{"compound": "gold indium sulfide (AuInS2)", "space_group": "P3m1, No. 156", "method": "PBE+D3(BJ)", "heat of formation [eV per atom]": -0.3}
{"compound": "lithium manganese oxide (Li6MnO5)", "space_group": "I4mm, No. 107", "method": "DFT (r2SCAN)", "maximum local spin moment [Bohr magnetons]": 2.800}
{"compound": "Cd3ZnO4", "space_group": "P1", "method": "MACE-MPA-0 (machine-learned potential)", "remark": "doubtful: the cells may differ in a second way, such as a distortion that only some of them made, so their differences needn't come from the stated change", "energy per atom referenced to the C2/m atomic arrangement [meV per atom]": -5.110}
{"compound": "Cu4In3AlO8", "space_group": "P2/m", "method": "MACE-MPA-0 (machine-learned potential)", "modulus of rigidity (Hill average) [GPa]": 41.03, "Hill Young's modulus E_H [GPa]": 111.1, "ν_VRH": 0.353, "longitudinal sound speed in the polycrystalline material [km s⁻¹]": 5.545, "transverse sound velocity v_t of the polycrystalline aggregate [km s⁻¹]": 2.640, "Debye temperature from elastic constants [K]": 373.3}
{"compound": "wurtzite GaP", "space_group": "P63mc", "system": "+2.4% uniaxial strain along [11-20]", "method": "PW91", "remark": "doubtful", "electron band mass [m₀]": 0.18, "experimental value": "unstrained GaP (zincblende, F-43m): electron mass = 0.35 m_e (X minimum)"}
{"compound": "AuAlCl4", "space_group": "C2/m", "system": "at 2 GPa", "method": "PBE+D3(BJ)", "unit cell dimension a [angstrom]": 11.13, "b [angstrom]": 3.401, "cell length c [angstrom]": 6.862, "density ρ [g/cc]": 4.819, "mean distance to the closest neighbouring atom [angstrom]": 2.381, "smallest first-neighbour distance of aluminum [angstrom]": 2.294}
{"compound": "zirconium molybdenum nitride (ZrMo5N6)", "space_group": "C2/m, No. 12", "system": "+3% (010) biaxial strain, out-of-plane dimension fixed", "method": "DFT (PBE)", "calculated bandgap [eV]": 0.0}
{"compound": "InAgP2O6", "space_group": "C2", "method": "PBE+D3(BJ)", "electron band mass [m₀]": 0.45}
{"compound": "hafnium tungsten nitride (HfWN)", "space_group": "Cm, No. 8", "method": "DFT (PBE)", "DOS within ~0.2 eV of E_F [states/eV per atom]": 0.326}
{"compound": "wurtzite MgO", "method": "TPSS", "volume [A^3/atom]": 12, "experimental value": "MgO (Fm-3m): volume = 9.31 Å³/atom (296 K, diffraction)"}
{"compound": "vanadium ruthenium iridium oxide (VRu2IrO8)", "space_group": "Imm2, No. 44", "system": "under an applied pressure of 10 GPa", "method": "DFT (PBE)", "DOS within ~0.4 eV of E_F [states/eV per atom]": 0.510}
{"compound": "YSc2InN4", "space_group": "P4mm", "system": "-0.75% biaxial strain in the (001) plane", "method": "DFT (PBEsol)", "calculated bandgap [eV]": 0.3}